Calculated properties

With r2SCAN+rVV10, we obtain for SSeSi (space group P3m1) a volume of 19.9 Å³ per atom.
Calculations on a thin (001)-oriented layer of AgCl (silver chloride) (film thickness ~11 Å) with HSE yield a calculated band gap of 2.58 eV.
Calculations on the Mg5O6Zn(100) surface (space group C2/m) (film thickness 12.7 Å) with GGA-PBEsol yield an ionization potential of 5.06 eV.
Calculations on the (001) surface of Ru2Al3 (space group I4/mmm) (21.4 Å film) with GGA-PBEsol yield a work function of 3.32 eV.
Calculations on a neutral B vacancy in YRu3B2 (space group P6/mmm) (36-atom cell, from the pure elements) with GGA-PBEsol yield a defect formation energy of 2.42 eV.
Calculations on the L10 FeNi(110) surface (space group P4/mmm) (film thickness 3.5 Å) with r²SCAN yield a work function of 4.56 eV.
With r²SCAN, we obtain for HfO6Sr2Ti (space group Amm2) a volume of 13.1 Å³ per atom.
With r²SCAN, we obtain for the point defect Hg(Ga) in As2GaK2Na (space group C2/c) (site fraction 1/4) a substitution energy of 1.57 eV.
Calculations on the point defect H(i)× in CHf5N4 (space group R-3m) (vs. pure elements, 30 atoms/cell) with GGA-PBEsol yield a defect formation energy of 1.42 eV.
Calculations on In4Sn (space group C2/m) with GGA-PBE yield a density of states within about 0.2 eV of the Fermi level of 0.454 states/eV per atom.
Calculations on a two-dimensional (2D) nanosheet of BiSbTe3 (space group R3m) (2L) with PBE0@PBE (remark: doubtful) yield an electron affinity of 3.96 eV.
Calculations on the zinc-blende titanium carbide(110) surface (space group F-43m) (film thickness 11.7 Å) with r2SCAN+rVV10 yield an ionization potential of 3.70 eV.
With GGA-PBE, we obtain for Al2GaInO6 (space group R3) a transverse speed of sound in a polycrystal of 4.133 km/s and an elastic Debye temperature of 634.7 K.
With GGA-PBEsol, we obtain for InGaZnO4 (space group Imma) an energy of formation of -1.71 eV per atom.
Calculations on the Ga3Os(001) surface (space group P4_2/mnm) (film thickness 6.7 Å) with r²SCAN (remark: doubtful: it includes the strain energy of another functional's geometry) yield a surface energy of 2.05 J/m².
Calculations on a neutral Al vacancy (next to 8 Al and 4 Ti) in TiAl2 (space group Cmcm) (36-atom cell, Ti-rich) with GGA-PBEsol yield a defect formation energy of 1.78 eV.
With GGA-PBE, we obtain for the point defect Si(P) (next to 4 Nb and 2 Ta) in AsNb2P3Ta2 (space group C2) (8.33% Si doping) a density of states within about 0.4 eV of the Fermi level of 0.259 states/eV per atom.
Calculations on the AuPt(10-10) surface (space group R-3m) (film thickness 4.9 Å) with PET-MAD-S 1.6 (machine-learned potential) yield a surface energy of 1.33 J/m².
Calculations on As4Hf5Mn (space group C2/m) with GGA-PBEsol yield a volume of 18.1 Å³ per atom.
Experimentally, InNi2O6Sb (R3) has a = 5.216, c = 14.014 Å (ordered corundum derivative (Ni3TeO6 type), powder, hexagonal setting, quoted from earlier experiment). With GGA-PBE, we obtain for InNi2O6Sb (space group R3) (remark: not the ground state) a lattice constant a of 5.289 Å and a lattice constant c of 14.17 Å.
Calculations on Cd2Ni3SiTi3 (space group Amm2) with MACE-MPA-0 (machine-learned potential) (remark: doubtful: the cell and its end members may not have kept one structure) yield an energy of mixing from TiNiCd and TiNiSi in the P-62m structure of -16.73 meV/atom.
With r²SCAN, we obtain for the (110) facet of C (carbon) (space group Fd-3m) (7.5 Å thick hydrogen-passivated film) an electron affinity of 0.65 eV.
With GGA-PBEsol, we obtain for the point defect V(Sb)× in CuMnSb (space group I-4m2) (simulation box of 24 atoms) a mean outward shift of the defect site's first shell of neighbours of -0.024 Å and a largest shift of a host atom of 0.084 Å.
With PET-OMat-S (machine-learned potential), we obtain for MoO9Te2 (space group P-3m1) a bulk modulus of 174 GPa.